| Crystal | Symmetry | Case | expt. | Functional | Atomic volume [Å³ per atom] |
|---|---|---|---|---|---|
| In3GaPSb3 | Pmm2 | +0.75% biaxial strain in the (001) plane | - | PBEsol+D3 | 30.8 |
| ordered Ge0.75Si0.25 | P-4m2 | - | - | PET-OMat-S (machine-learned potential) | 22.9 |
| InGa5P6 | Cm | - | - | DFT (PBE) | 21.8 |
| Ga2AlSbAs2 | P3m1 | - | - | DFT (PBEsol) | 24.9 |
| BaCuCoAs2 | I-4m2 | -3% equibiaxial strain in (001) | - | DFT (PBE) | 20.5 |
| KCo2SbAs | I4mm | -1.5% uniaxial strain along [001] | - | DFT-LDA | 19.5 |
| AlPbO2 | P63/mmc | - | - | DFT (PBE) | 19.7 |
| KF | Fm-3m | - | volume = 19.11 Å³/atom (diffraction) | r2SCAN+D3(BJ) | 18.5 |
| NiTi2S2Se2 | Cm | -3% uniaxial strain along [100] | - | PET-OMat-S (machine-learned potential) | 17.1 |
| antifluorite Mg2Sn | Fm-3m | - | volume = 25.80 Å³/atom (diffraction) | DFT (PBEsol) | 25.5 |
| delafossite AgCrO2 | - | - | volume = 11.90 Å³/atom (diffraction) | SevenNet-l3i5 (machine-learned potential) | 12.7 |
| ZrTiH2 | Pm | - | - | PET-MAD-S 1.6 (machine-learned potential) | 11.5 |
| ordered In1.5Al0.5O3 | R3 | +1% equibiaxial strain in (10-10) | - | DFT-LDA | 11.4 |
| HfSi | Cmmm | - | HfSi (Pnma): volume = 16.97 Å³/atom (diffraction) | LAK | 17.9 |
| ordered Zr0.5Ti0.5Si | Pmn21 | - | - | DFT (PBE) | 16.4 |
| HfSiO4 | P21 | - | HfSiO4 (I41/amd): volume = 10.73 Å³/atom (diffraction) | DFT (PBE) | 21.3 |